DFT results

formula & symmetry & case & method & remark & result & experiment \\
\hline
NbO$_2$ & I4$_1$/amd & -1.5% biaxial strain in the (001) plane & PBE+D3(BJ)-ATM & - & cell volume per atom 11.5 Å^3/atom & unstrained NbO2 (I41/a): volume 11.68 Å³/atom (diffraction) \\
GeSi$_2$ & Cm & at 6 GPa & vdW-DF-cx & doubtful: the gap is so narrow that the bands may be inverted & CBM effective mass 0.27 m₀ & - \\